First-principles data

SrAs₂O₄ in C2/m, (100) surface plane by r²SCAN+rVV10 -> EA (semi-local DFT) 2.14 eV, E_vac − E_VBM (semilocal DFT) 6.04 eV
Al₁₃Ir₄ in C2/m, (111) surface plane by DFT-r2SCAN -> specific surface energy 1.44 J/m2
Cs24Cr7O24(AsO4) in P1 by DFT-HSE06 -> calculated bandgap energy 2.78 eV
Ba₂CaB₂O₆ in C2/m by DFT-HSE06 -> E_f -2.95 eV/atom
WNbSi in Pnma by DFT-r2SCAN -> root mean square Fermi velocity 4.09 10⁵ m/s, ħω_p,a 4.73 eV, intraband plasma frequency for b-axis polarisation 3.51 eV, plasma frequency along the c axis 3.68 eV
ZnPt₅As in P4/mmm by r²SCAN+rVV10 -> V/N 15.5 Å^3/atom
Mg2Pt2Ga in P-3m1 by DFT-r2SCAN -> B0 114 GPa
Ti₃GeO₈ in Cmmm by DFT-r2SCAN -> calculated smallest direct band-gap energy Eg,dir 1.96 eV
hexagonal perovskite Nb₄Ba₅O₁₅, (0001) surface plane by band alignment in G0W0 (on r²SCAN's bands) -> ionisation energy of the most stable surface (G₀W₀) 6.20 eV, E_vac − E_CBM (G0W0, most stable face) 1.69 eV
perovskite GaPrO₃ by DFT-HSE06 (remark: 4f levels left out) -> calculated bandgap energy 5.60 eV
BeCu₄Er in R3m by DFT-r2SCAN -> G 54 GPa, elastic modulus (E) 142 GPa
NdKTe₂ in R-3m by r²SCAN+rVV10 -> ρ_calc 4.92 g/cm³, ΔE vs. competing phases -135 meV per atom
RhW₃₁ in Fm-3m by DFT-r2SCAN -> net spin moment 0.00 μB/atom
alpha-GeTe by r²SCANh -> calculated smallest direct band-gap energy Eg,dir 1.20 eV, calculated band gap in the presence of spin-orbit coupling 0.71 eV, ρ_calc 5.92 g/cm³, ΔE vs. competing phases 45 meV per atom [measured: band gap = 0.6 eV (distorted rock salt), density = 6.17 g/cm³ (single crystal, 298 K)]
Pt₄YCaSi₄ in P4mm, (001) surface plane by DFT-r2SCAN -> specific surface energy 1.38 J/m2
Nb3WSe8 in Cm, (100) surface by r²SCAN+rVV10 -> specific surface energy 0.20 J/m2
Zn₂MgP₂ in P-3m1 by DFT-HSE06 -> calculated bandgap energy 1.24 eV
Ni₅Fe₄ in P4/mmm, (110) surface plane by DFT-r2SCAN -> specific surface energy 2.55 J/m2
MgBi₂Te₄ in R-3m by DFT-r2SCAN -> E_f -0.47 eV/atom
Ba3ZnTa2O9 in P-3m1 by DFT-HSE06 -> calculated smallest direct band-gap energy Eg,dir 5.17 eV
PrNaSe₂ in R-3m, Heᵢ center by r²SCAN+rVV10 (remark: 4f moments left out) -> binding energy (BE) of one additional He atom -0.76 eV, volume occupied by a single inserted He atom 11.0 Å^3, change in total magnetic moment of the cell on adding one He atom 0.00 Bohr magnetons
Co2GeO4 in Fd-3m by r²SCAN+U -> ρ_calc 5.84 g/cm³, ΔE vs. competing phases -15 meV per atom
Al₂TaHf₃C₂ in P3m1, (10-11) surface plane by r²SCAN+rVV10 -> specific surface energy 2.50 J/m2
In₉Mg₂Sr₃ in Immm, (103) surface plane by DFT-r2SCAN -> workfunction 3.70 eV